Simulation summary

## trigonal BLiPt2 (P-3m1)
GGA-PBEsol results
formation energy: -0.3 eV/atom

## orthorhombic BaCuInSn2 (Imm2)
r²SCAN+SOC results
formation energy: -0.4 eV/atom

## tetragonal sodium azide (P4/mmm)
SevenNet-l3i5+D3(BJ) (machine-learned potential) results
formation energy: -0.2 eV/atom
lab value: NaN3 (R-3m): formation enthalpy 22 kJ/mol (298 K)

## cubic AgAuZr6 (Pm-3)
HSE results
formation energy: -0.2 eV/atom

## monoclinic K3Pr2S6Y (C2/m)
GGA-PBEsol results
formation energy: -1.9 eV/atom

## orthorhombic germanium oxide (Pna2_1)
r²SCAN results
formation energy: -1.8 eV/atom
lab value: GeO2 (phase not stated): formation enthalpy -131.7 kcal/mol (298 K)

## rhombohedral rhenium triboride (R-3m)
SevenNet-0 (machine-learned potential) results
remark: doubtful: it relaxed to a cell whose proportions differ from the given one's by over 8%
formation energy: -0.2 eV/atom

## tetragonal CuPt2Ti (I4/mmm)
GGA-PBEsol results
formation energy: -0.8 eV/atom

## kesterite copper cadmium germanium selenide
GGA-PBEsol results
formation energy: -0.3 eV/atom

## wurtzite magnesium telluride
HSE results
remark: doubtful: it includes the strain energy of another functional's geometry
formation energy: -1.0 eV/atom
lab value: formation enthalpy -208 kJ/mol (powder, tabulated experimental enthalpy)

## monoclinic Al4GaN3P2 (C2)
GGA-PBEsol results
formation energy: -0.8 eV/atom

## ReSeS (P2/m)
rVV10 results
formation energy: -0.4 eV/atom

## tetragonal KS8 (I4/mmm)
HSE results
formation energy: 0.0 eV/atom

## Rb2PdF2IBr (Pm)
SevenNet-0 (machine-learned potential) results
formation energy: -1.6 eV/atom

## Sc8In2AlGa (Imm2)
HSE results
formation energy: -0.5 eV/atom

## TaW (Cmme)
HSE results
formation energy: 0.0 eV/atom